Computed values

Task: estimate the PBEsol result for the (010) surface of CoNiGe2 (space group Pmc21) (11.9 Å film) (remark: doubtful: it includes the strain energy of another functional's geometry).
Answer: specific surface energy 1.99 J/m^2

Q: What does MACE-MPA-0 (machine-learned potential) give for a (11-20) slab of rhombohedral RuRh (space group R-3m, #166) (4.0 Å thick layer)?
A: The specific surface energy is 2.62 J/m^2.

Task: estimate the r2SCAN result for Si substituting for Sb (Si_Sb) (site 2 of 5) in monoclinic ordered In0.2Al0.8Sb (space group Cm, #8) (site fraction 1/15) (remark: doubtful).
Answer: ΔE_sub 1.30 eV

Task: estimate the PW91 result for Au substituting for Pd (Au_Pd) in tetragonal Pd2Si (space group I4/mmm, #139) (+1.5% biaxial strain in the (001) plane, 1/16 doping).
Answer: electronic density of states near the Fermi level (within about 0.4 eV) 0.441 states/eV per atom

Q: What does MACE-MPA-0 (machine-learned potential) give for BaSrO20 (space group P422) (remark: doubtful: it includes the strain energy of another functional's geometry)?
A: The formation energy per atom is -0.59 eV per atom.

In experiments on ZnTe (F-43m), the electronic permittivity is 7.3 (optical dielectric constant) and the refractive index is 2.719 (at 2000 nm, 293 K, recommended fit to published measurements).
Task: estimate the LDA result for cubic ZnTe (space group F-43m, #216) (remark: doubtful).
Answer: ε∞ (isotropic average) 9.172 and static refractive index n(0) averaged over directions 3.029

As measured, Au (fcc, Fm-3m) has a mean surface energy of 1.4 J/m².
Q: What does EAM (force field) give for a (110) slab of cubic Au (space group Fm-3m, #225) (13.2 Å thick layer)?
A: The specific surface energy is 0.98 J/m^2.

Task: estimate the HSE06@PBE result for the (001) surface of wolframite InTaO4 (space group P2/c) (5.2 Å film).
Answer: calculated minimum direct band gap 4.512 eV

Task: estimate the r2SCAN result for orthorhombic HfPtGe2 (space group Pmn21, #31).
Answer: calculated bandgap energy 0.00 eV

Q: What does PBE give for a two-dimensional (2D) nanosheet of monoclinic ZrPtS2Te2 (space group Pm, #6) (layer number N = 1)?
A: The electronic density of states near the Fermi level (within about 0.2 eV) is 0.324 states/eV per atom.

Q: What does PBE+D3(BJ) give for rhombohedral WSTe (space group R3m, #160)?
A: The mean atomic volume is 20.6 Å3/atom.

Task: estimate the PBE result for monoclinic Ti3Ta2NbC6 (space group C2/m, #12).
Answer: electronic density of states near the Fermi level (within about 0.4 eV) 0.313 states/eV per atom